Computed values

At the PBE+D3(BJ) level, Sn3C2Ge (I-4m2) (-2% uniaxial strain along [110]) shows a density of states within about 0.2 eV of the Fermi level of 0.133 states/eV per atom, an energy relative to the unstrained cell of 2.411 meV/atom and a uniaxial stress, positive in tension of -1.834 GPa. According to PET-OMat-S (machine-learned potential), trigonal TlAlPAs (P3m1) has a formation energy of -0.13 eV per atom. According to LAK, Co3Pt2Mn (P4/mmm) has a density of states within about 0.2 eV of the Fermi level of 0.700 states/eV per atom, a spin polarisation near the Fermi level of -46.60 % and a largest spin moment on one atom of 3.148 μB. At the GGA-PBEsol level, a two-dimensional crystal of ordered W0.5Mo0.5Se2 (uniaxial strain of +2.25% parallel to the shortest primitive vector) shows an ionization energy of 5.29 eV. According to SCAN, trigonal ordered Ga0.5Al0.5P (P3m1) has a volume of 20.5 Å³ per atom. In the lab, unstrained TiS (P63/mmc) shows a volume of 15.18 Å³/atom (diffraction). At the DFT-LDA level, TiS (P63/mmc) (-1% uniaxial strain along [0001]) shows a volume of 13.9 Å³ per atom. According to DFT-LDA, tetragonal HfSnSi2O8 (I-4m2) has a hole mass (harmonic mean over directions) of 2.291 m_e. According to PET-OMat-S (machine-learned potential), trigonal NiAg2In (P3m1) has a volume of 17.6 Å³ per atom.